| Crystal | Symmetry | Case | experiment | Method | Remark | Result |
|---|---|---|---|---|---|---|
| TlGaPAs | R3m | - | - | PET-OMAD-S (machine-learned potential) | - | elastic constant C$_{44}$ 25.07 GPa |
| ZnCd$_2$Cl$_6$ | #164 | +4.5% uniaxial strain parallel to [11$\bar{2}$0] | - | r²SCAN+D3(BJ) | - | E(ε) − E(0) 4.979 meV/atom; axial stress under uniaxial loading (tensile positive) 1.528 GPa |
| BiSb3Se3Te3 | R3m | - | - | PBE+D3(BJ) | doubtful: the gap is so narrow that the bands may be inverted | electron effective mass m* 0.10 m₀ |
| B$_2$NSb | #160 | - | - | PBEsol | - | density of electronic states g(E) within roughly 0.2 eV on either side of the Fermi level 0.210 states/eV per atom; average electron speed at the Fermi level 4.823 10⁵ m/s |
| rock-salt ZnO | #225 | (110) biaxial strain, ε = -1% | unstrained ZnO (P63mc): static permittivity = 8.84 (compressional-mode transducer orientation) | PBE | - | ε$_s$ 28.6 |
| L12 Tl$_3$La | #221 | - | - | PBEsol | - | volume 27.9 Å3/atom |
| LuSe | P63mc | - | LuSe (Fm-3m): volume = 21.67 Å³/atom (diffraction) | PET-OMAD-S (machine-learned potential) | - | volume 28.5 Å3/atom |
| GaInZn$_3$O$_6$ | #160 | 3 GPa | - | PBEsol | - | hole conductivity effective mass (directional harmonic mean) 0.929 m₀ |
| MoNiSi | F-43m | - | - | PBE | - | Θ$_D$ (elastic) 341.5 K |
| TiHfC$_2$ | #12 | (100) biaxial strain, ε = +1.2% | - | PET-OMAD-S (machine-learned potential) | - | E(ε) − E(0) 4.592 meV/atom; ⟨σ$_∥$⟩ (tension positive) 5.406 GPa |
| Co$_4$CrTi | #216 | (001) biaxial strain, ε = -2.25% | - | PBE | - | volume 11.8 Å3/atom |
| CuGeO$_2$ | #129 | - | - | SevenNet-l3i5 (machine-learned potential) | doubtful: it includes the strain energy of another functional's geometry | formation energy -0.75 eV/atom |
| AlGaIn2OS5 | Cm, #8 | -3.6% [010] uniaxial strain, lateral dimensions fixed | - | r2SCAN | - | electron effective mass m* 0.21 m₀ |
| YTaO4 | Cmmm | - | YTaO4 (phase not stated): optical gap = 5.2 eV (luminescence excitation spectrum) | HSE06 | - | calculated E$_{gap}$ 4.17 eV |
| SnGeC14 | P-4m2 | +1% biaxial strain in the (001) plane | - | r2SCAN | - | calculated E$_{gap}$ 1.80 eV |
| W2IrAg | Pmm2 | - | - | PBE | - | crystallographic density D$_x$ 17.68 g/cc; average nearest-neighbor distance 2.780 Å; a-axis length 2.784 Å; b-axis length 4.535 Å; c-axis length 4.968 Å; average Ag-site bond length (12 nearest neighbors) 2.813 Å |
| NiTiSi$_2$ | #123 | (001) biaxial strain, ε = +1% | - | PET-OMat-S (machine-learned potential) | - | volume 12.9 Å3/atom |
| Al$_4$SbPAs$_2$ | #6 | - | - | PBEsol | without LO-TO splitting | highest Γ-point phonon frequency 402 cm-1 |
| BiLiGe$_2$O$_6$ | #123 | 6 GPa | - | LDA | - | calculated E$_{gap}$ 0.69 eV |
| Sn$_2$CuAg$_5$ | #6 | - | - | PBE | - | minimum first-shell coordination distance d$_{min}$ of Ag 2.864 Å; d$_{max}$ from Ag to its first coordination shell 3.081 Å |
| CuSrOS | #6 | - | - | MACE-MPA-0 (machine-learned potential) | - | volume 18.0 Å3/atom |
| Cd2SSe | R3m | +1.5% biaxial strain in the (0001) plane, other dimensions held | - | vdW-DF | - | hole conductivity effective mass (directional harmonic mean) 0.342 m₀; E(ε) − E(0) 3.979 meV/atom; ⟨σ$_∥$⟩ (tension positive) 1.382 GPa |
| In$_3$Ag$_6$Au$_5$ | #156 | (0001) biaxial strain, ε = -0.75% | - | PBEsol | doubtful | E(ε) − E(0) 0.697 meV/atom |
| ZnHgAsI | #156 | - | - | PBE+D3(BJ) | - | softest optical mode frequency at q = 0 (negative if unstable) 17.45 cm-1 |
| AlAg$_2$Co | #156 | 10 GPa | - | PBEsol | - | a-axis length 2.742 Å; c-axis length 8.382 Å; crystallographic density D$_x$ 9.179 g/cc; average nearest-neighbor distance 2.511 Å; minimum first-shell coordination distance d$_{min}$ of Co 2.359 Å; d$_{max}$ from Co to its first coordination shell 2.742 Å |
| PdCs$_2$I$_6$ | #139 | - | - | WC | doubtful: the gap is so narrow that the bands may be crossed or inverted | calculated direct band gap 0.463 eV |
| AlInPAs | #25 | (001) biaxial strain, ε = +1.2% | - | PET-MAD-S 1.6+D3(BJ) (machine-learned potential) | - | volume 24.1 Å3/atom |
| AgCdPO$_4$ | #63 | under biaxial strain of -1.5% in the (001) plane, other dimensions fixed | - | PET-OMAD-S (machine-learned potential) | - | E(ε) − E(0) 4.460 meV/atom; ⟨σ$_∥$⟩ (tension positive) -3.980 GPa |
| PtSnS$_4$ | #12 | under biaxial strain of +3% in the (001) plane, other dimensions fixed | - | PBE+D3(BJ) | doubtful | direction-averaged optical dielectric constant 10.31; direction-averaged n(0) 3.211 |
| RuZrBa$_2$O$_6$ | #123 | - | - | MACE-MPA-0 (machine-learned potential) | - | bulk modulus B$_0$ 158 GPa |
| AlGaCu | #69 | - | - | PBE | - | calculated E$_{gap}$ 0.00 eV |
| rock-salt ScN | #225 | under biaxial strain of +3% in the (111) plane, other dimensions fixed | - | PBEsol | - | softest optical mode frequency at q = 0 (negative if unstable) 233.0 cm-1 |